DFT results

| Crystal | Symmetry | Functional | Volume [Å³/atom] | expt. |
|---|---|---|---|---|
| Zr$_8$C$_4$N | R-3m | r2SCAN | 15.8 | - |
| Sn$_4$SbTe$_3$ | I4/mmm | r2SCAN+rVV10 | 30.6 | - |
| IrLaGeSi$_2$ | I4mm | r2SCAN | 18.8 | - |
| ZnPd$_3$Hf$_2$ | P-3m1 | r2SCAN | 16.9 | - |
| InNi$_2$La$_2$ | P4/mbm | r2SCAN | 22.6 | - |
| SnBa$_3$N | P2$_1$/c | HSE06 | 33.9 | - |
| ScSe | P6$_3$/mmc | r2SCAN | 20.6 | ScSe (Fm-3m): volume 20.09 Å³/atom (diffraction) |
| cubic NiP$_2$ | - | r2SCAN | 13.4 | NiP2 (C2/c): volume 14.59 Å³/atom (diffraction) |